DFT results

Within r2SCAN+D3(BJ), triclinic C3H5NSe2 in P-1 is found to have a volume per atom of 12.8 Å^3/atom.
monoclinic Ca4Mg2As2BiSb in Cm was studied in LAK, where its volume per atom equals 28.9 Å^3/atom.
In experiments on GaFe3 (Pm-3m), the volume is 12.67 Å³/atom (diffraction). D019 GaFe3 (parallel (FM) spin order) was studied in TM, where its volume per atom equals 11.7 Å^3/atom.
Measurements on unstrained In2S3 (R-3c) find a volume of 21.83 Å³/atom (diffraction). Within DFT-PBEsol, monoclinic In2S3 in Cc (uniaxial strain ∥ [010]: -1.5%) is found to have a volume per atom of 25.4 Å^3/atom.
Within DFT-PBEsol, monoclinic LiAu6Fe2 in C2/m is found to have a volume per atom of 15.4 Å^3/atom.
Within SevenNet-0 (machine-learned potential), orthorhombic ZnCoSc in Imma (-1% (100) biaxial strain) is found to have a volume per atom of 15.0 Å^3/atom.
tetragonal Hg2CdMgSe4 in I-42m (+1% (110) biaxial strain) was studied in DFT-PBEsol, where its volume per atom equals 28.3 Å^3/atom.
tetragonal CdCu2Sc3 in P4/mmm was studied in DFT (LDA), where its volume per atom equals 17.4 Å^3/atom.
Within MEAM (force field), MnCo3 in P63/mmc is found to have a volume per atom of 11.2 Å^3/atom.
orthorhombic GeSb2S2Te2 in Imm2 was studied in DFT (r2SCAN), where its volume per atom equals 28.7 Å^3/atom.
MnFe5GeGa in Amm2 was studied in MACE-MPA-0 (machine-learned potential), where its volume per atom equals 12.1 Å^3/atom.
Within r2SCAN+rVV10, trigonal Sn4Au3Co in P-3m1 is found to have a volume per atom of 20.7 Å^3/atom.
In the lab, AgSbS2 (C2/c) at ambient pressure shows a volume of 23.17 Å³/atom (diffraction). Within CHGNet 0.3.0 (machine-learned potential), AgSbS2 in Pnma (at 3 GPa) is found to have a volume per atom of 21.9 Å^3/atom.
When unstrained CuLaO3 (R-3c) is measured, the volume is 11.54 Å³/atom (diffraction). rhombohedral perovskite CuLaO3 (uniaxial strain ∥ [0001]: -2%) was studied in DFT (r2SCAN), where its volume per atom equals 11.4 Å^3/atom.
In experiments on C10H8N6 (P21), the volume is 9.85 Å³/atom (296 K, diffraction). C10H8N6 in P21 was studied in HSE06+D3, where its volume per atom equals 10.5 Å^3/atom.
cubic Ti3Te in Pm-3n (uniaxial strain ∥ [001]: +1%) was studied in MS-PBEl, where its volume per atom equals 17.5 Å^3/atom.